Computed values

r2SCAN predicts that Ca₃Cd₂As₂Se₂ (Pnnm, No. 58) has a formation energy per atom of -1.27 eV per atom.
r2SCAN predicts that Co₉Ge (Cmmm, No. 65) has a formation energy per atom of 0.02 eV per atom.
r2SCAN gives Ir₃BeSi₂ (P-3m1, No. 164) a formation energy per atom of -0.50 eV per atom.
r2SCAN predicts that NaHf6TaC6Bi2 (P-3m1) has a formation energy per atom of -0.84 eV per atom.
r2SCAN gives Zr₂AlSi₃ (Amm2, No. 38) a formation energy per atom of -0.65 eV per atom.
r2SCAN predicts that ScWB₃ (Cmcm, No. 63) has a formation energy per atom of -0.73 eV per atom.
r2SCAN gives GdY₁₇FeGa₅O₃₆ (Cm, No. 8) a formation energy per atom of -3.42 eV per atom.
r2SCAN+rVV10 gives K₂WO₃ (Immm, No. 71) a formation energy per atom of -1.96 eV per atom.
PBE0 predicts that copper indium disulfide (CuInS₂) (C222, No. 21) has a formation energy per atom of -0.65 eV per atom. Measurements on CuInS2 (I-42d) find a formation enthalpy of -222 kJ/mol (give or take 0.034, from 902 to 1,110 K, by Knudsen-cell mass spectrometry).
r2SCAN predicts that CaCu₂Si₂ (I4/mmm, No. 139) has a formation energy per atom of -0.43 eV per atom.
r2SCAN predicts that SrRuH8 (I-4m2) has a formation energy per atom of -0.30 eV per atom.
r2SCANh predicts that TlAgMg₂₃Cd₇O₃₂ (Cm, No. 8) has a formation energy per atom of -2.34 eV per atom.
rev-vdW-DF2 predicts that Pr₂OBr₂ (P-4m2, No. 115) has a formation energy per atom of -2.33 eV per atom.
r2SCAN+rVV10 gives Cu₅Be₂B₅Te₁₂ (I-4, No. 82) a formation energy per atom of 0.02 eV per atom.
HSE06 predicts that La₄Mg₃O₉ (Cmc2₁, No. 36) has a formation energy per atom of -3.18 eV per atom.
r2SCAN gives Pd₁₂AuSb₃ (P4/mmm, No. 123) a formation energy per atom of -0.33 eV per atom.
r2SCAN predicts that LiTa₅O₁₃ (Pc, No. 7) has a formation energy per atom of -3.04 eV per atom.
HSE06 gives trisodium orthoborate (Na₃BO₃) (P6₃/m, No. 176) a formation energy per atom of -1.99 eV per atom.
r2SCAN gives LiGdAg₃Ir₃(SO₄)₈ (C2, No. 5) a formation energy per atom of -1.34 eV per atom.
r2SCAN predicts that NbRuAs (Pnma, No. 62) has a formation energy per atom of -0.56 eV per atom.
r2SCAN+U gives Ti6V8O20(BO4)(PO4) (P1) a formation energy per atom of -2.77 eV per atom.
r2SCAN+rVV10 predicts that NbWTe₄ (Pmn2₁, No. 31) has a formation energy per atom of -0.31 eV per atom.
HSE06 predicts that Li3Mg2NbO6 (Fddd) has a formation energy per atom of -2.58 eV per atom.
r2SCAN predicts that CaHg₃O₂ (C2/m, No. 12) has a formation energy per atom of -1.23 eV per atom.